WMnMg₂O₆ (R3) / PBE0 / calculated VBM–CBM gap 4.14 eV
V₃KO₈ (P2₁/m) / DD-r²SCANH / calculated VBM–CBM gap 4.34 eV; vs observed: band gap = 1.91 eV (powder, diffuse reflectance)
Sn₃Ca (Pm3̄m) / r²SCAN / calculated VBM–CBM gap 0.00 eV
NdPr₂Si₂ (P4/mbm) / r²SCAN (remark: 4f levels left out) / calculated VBM–CBM gap 0.00 eV
SnGa₄Sb₂Te (I4̄) / HSE / calculated VBM–CBM gap 0.60 eV
Al₈In₃BP₁₂ (P1) / r²SCAN / calculated VBM–CBM gap 1.81 eV
Al₁₈Ni₉Mn₈Mo (C2/m) / r²SCAN / calculated VBM–CBM gap 0.00 eV
ZnSr₃₅Ba₁₈O₅₄ (P1) / HSE / calculated VBM–CBM gap 4.14 eV
CuHgInTe3 (Cm) / HSE06+D3 / calculated VBM–CBM gap 0.69 eV
Na2ZnBr4 (Pnma) / r²SCANh / calculated VBM–CBM gap 5.18 eV
In₆Sr₂BaO₁₂ (P6̄) / r²SCAN / calculated VBM–CBM gap 2.59 eV
InAl4Sb5 (Imm2) / r²SCAN+rVV10 / calculated VBM–CBM gap 1.28 eV
beta-TaON / r²SCAN / calculated VBM–CBM gap 2.35 eV; vs observed: band gap = 2.29 eV
α-AgGaO2 (R-3m) / HSE / calculated VBM–CBM gap 2.00 eV; vs observed: band gap = 2.4 eV (α)
HgAg₂GeTe₃S (P1) / HSE / calculated VBM–CBM gap 1.08 eV
KAlO2 (Fd-3m) / HSE / calculated VBM–CBM gap 4.56 eV
Al₈Cd₁₅Ag₈SrS₃₂ (I4̄) / r²SCANh / calculated VBM–CBM gap 2.46 eV
ordered Ba₀.₅Sr₀.₅ZrO₃ (I4mm) / HSE / calculated VBM–CBM gap 4.78 eV
CdAg₂GeTe₃Se (P1) / r²SCAN+rVV10 / calculated VBM–CBM gap 0.45 eV
Hg4Te3S (P-43m) / HSE / calculated VBM–CBM gap 0.00 eV
CuPtSr₂ (P2₁/m) / r²SCAN / calculated VBM–CBM gap 0.00 eV
AlCdSbS (R3m) / DD-r²SCANH with spin-orbit coupling / calculated VBM–CBM gap 1.09 eV
SnTi₄O₁₀ (P1̄) / evGW0 / calculated VBM–CBM gap 3.90 eV
chalcopyrite ZnGeP2 (I-42d) / HSE06+D3 / calculated VBM–CBM gap 1.87 eV; vs observed: band gap = 2.0 eV (single crystal, absorption edge and electroreflectance)
cubic TiSrO₃ / DD-r²SCANH with spin-orbit coupling / calculated VBM–CBM gap 3.76 eV; vs observed: band gap = 3.25 eV (cubic perovskite)
Cu₃CsS₂ (P3̄m1) / r²SCAN / calculated VBM–CBM gap 1.78 eV
ordered In₀.₅Al₀.₅N (Pmc2₁) / HSE / calculated VBM–CBM gap 2.51 eV; vs observed: In0.5Al0.5N (alloy, wurtzite, P63mc): optical gap = 2.56 eV (film, sputtered on sapphire, degenerate n-type 10^20-10^21 cm-3, Burstein-Moss shifted)
Ga₂Ni₂Si (P3̄m1) / r²SCAN / calculated VBM–CBM gap 0.00 eV
Mg₇ReO₁₆ (P1) / HSE / calculated VBM–CBM gap 0.73 eV
ordered AgIn₀.₅Al₀.₅Se₂ (I4̄) / an optimally tuned hybrid with spin-orbit coupling / calculated VBM–CBM gap 2.01 eV
Bi₄Pt₃Te₂ (P2₁) / r²SCAN+rVV10 / calculated VBM–CBM gap 0.00 eV
CaV2O6 (C2/m) / HSE / calculated VBM–CBM gap 4.50 eV